{"compound": "Pb5V3O12Cl", "space_group": "P63/m", "method": "hybrid DFT (HSE06)", "calculated minimum direct energy gap [eV]": 3.98, "experiment": "band gap 2.99 eV (powder, diffuse reflectance)"}
{"compound": "MoS2, doped with 10^19 cm⁻³ Nb, grown at 900 °C with anion share 0.1", "method": "r²SCAN", "remark": "an upper limit", "log₁₀ of the charge carried by compensating defects in e per cm³": 12}